At the DFT (r2SCAN) level, ordered LiSn0.5Ge0.5S2 (space group Cm) (-1.5% biaxial strain in the (100) plane, other dimensions held) shows a calculated energy band gap of 2.24 eV.
According to hybrid DFT (HSE06), wurtzite GaP has a calculated energy band gap of 2.17 eV. In experiments on GaP (wurtzite, P63mc), the band gap is 2.13 eV (nanostructure, 4 K).
According to evGW0@r2SCAN, Cd2Zn4S5Te (space group P3) (on the lattice of Mg2Zn4S5Te) has a calculated energy band gap of 3.13 eV.
According to GW (G0W0 from PBEsol), VRh (space group P4/mmm) (+3.38% shear strain between [110] and [001]) has a calculated energy band gap of 0.00 eV.
At the HSE12s level, C4OS5 (space group Pc) (at 8 GPa) shows a calculated energy band gap of 1.80 eV.
According to r2SCAN+rVV10, BiRb3As6Se12 (space group P-3) (on the lattice of K3BiAs6Se12) has a calculated energy band gap of 1.83 eV.
According to hybrid DFT (HSE06), AlPtSr2 (space group R3m) has a calculated energy band gap of 0.00 eV.
According to HSE06+D3(BJ), SnReMo2S8 (space group Pm) has a calculated energy band gap of 0.00 eV.
At the r2SCAN+D3(BJ)-ATM level, Cu2AlGaO4 (space group P-6m2) shows a calculated energy band gap of 1.65 eV. Experimentally, CuAl0.5Ga0.5O2 (alloy, R-3m) has a band gap of 2.84 eV (optical absorption).
According to revTPSS, ordered Zn0.2Cd0.8Se0.4Te0.6 (space group Cm) has a calculated energy band gap of 0.54 eV.
At the DFT (LDA) level, Nb2CSe2 (space group R-3m) (started as R-3m) shows a calculated energy band gap of 0.00 eV.
At the r2SCAN+D3(BJ) level, ZrPt3TeSe7 (space group P3m1) (+1.5% uniaxial strain along [11-20]) shows a calculated energy band gap of 0.00 eV.
According to OFR2, BiSnAu (space group Cm) has a calculated energy band gap of 0.00 eV.
At the DFT (LDA) level, C4H5BrClN3 (space group P-1) (at 1 GPa) shows a calculated energy band gap of 2.13 eV.
At the hybrid DFT (HSE06) level, UYO4 (space group P4/mmm) (remark: doubtful) shows a calculated energy band gap of 0.00 eV.
At the WC level, AlRu5Nb2 (space group Pmmm) shows a calculated energy band gap of 0.00 eV.
At the r2SCAN+rVV10 level, CuO2F (space group C2221) shows a calculated energy band gap of 0.00 eV.
According to HSE06+D3(BJ), N (space group Immm) has a calculated energy band gap of 9.30 eV. As measured, N2 (Pa-3) has an optical gap of 8.5 eV (film, 6 K, VUV absorption).
According to hybrid DFT (HSE06), Pb7SiC4 (space group P3m1) (at 2 GPa) has a calculated energy band gap of 0.00 eV.
At the DFT (LDA) level, Al2ScLaO6 (space group P4/mmm) (+1.5% shear strain between [100] and [001]) shows a calculated energy band gap of 1.89 eV.
At the v2-sregTM level, Sn3AgAu4Sr2 (space group P-4m2) (-1% biaxial strain in the (001) plane) shows a calculated energy band gap of 0.00 eV.
At the r2SCAN+SOC level, Nb5Ag3 (space group Cmm2) (on the lattice of W5Ag3) shows a calculated energy band gap of 0.00 eV.
At the r2SCAN+rVV10 level, Sc3Ag2Cu (space group P-3m1) shows a calculated energy band gap of 0.00 eV.
At the hybrid DFT (HSE06) level, Ni2CuSe4 (space group C2/m) (on the lattice of CuFe2Se4) shows a calculated energy band gap of 0.00 eV.